1. double perovskite BYNO, uniaxial strain ε = -4.5% along [111]: PBEsol (remark: without LO-TO splitting) top optical phonon 823 cm⁻¹ [experiment: unstrained Ba2YNbO6 (Fm-3m): highest zone-centre phonon = 806 cm⁻¹ (powder, Raman)]
2. PtNi3Si4 (space group Pmc21): PBE+rVV10L density of states within about 0.4 eV of the Fermi level 0.294 states/eV per atom
3. orthorhombic Ni2PtFe (space group Pmmm), under biaxial strain of +2.4% in the (001) plane: AM05 net moment 1.10 μB per atom
4. anti-Ruddlesden-Popper Ca4Sb2O (space group I4/mmm): LDA volume 24.1 Å³ per atom [experiment: volume = 25.53 Å³/atom (diffraction)]